First-principles data

We ran optB88-vdW on TaRh (space group Pmma) and found that its computed VBM–CBM gap is 0.00 eV. Measurements on TaRh (phase not stated) find a band gap of 0 eV (a metal, no gap).
We ran B3LYP on CsRb₃Na₂Li₂Te₄ (space group Fmm2) and found that its computed VBM–CBM gap is 3.34 eV.
When InGaPSb (space group P3m1) is calculated with QSGW, the computed VBM–CBM gap is 0.82 eV.
When CdGa2O4 (space group P-42m) is calculated with rSCAN, the computed VBM–CBM gap is 1.94 eV. As measured, CdGa2O4 (Fd-3m) has a band gap of 3.5 eV (powder, diffuse reflectance).
We ran evGW@r2SCAN on Pb2Be2S3Se (space group R3m) and found that its computed VBM–CBM gap is 1.37 eV.
We ran DFT (LDA) on GeSi₅ (space group P3̄m1) and found that its computed VBM–CBM gap is 0.27 eV.
When Ag₂HfSeO₆ (space group Fm3̄m) is calculated with DFT-HSE06 (remark: doubtful: two programs disagree under PBEsol), the computed VBM–CBM gap is 3.29 eV.
When CrMn2I6 (space group C2/m) (+1% biaxial strain in the (001) plane, other dimensions held) is calculated with DFT-HSE06, the computed VBM–CBM gap is 2.00 eV.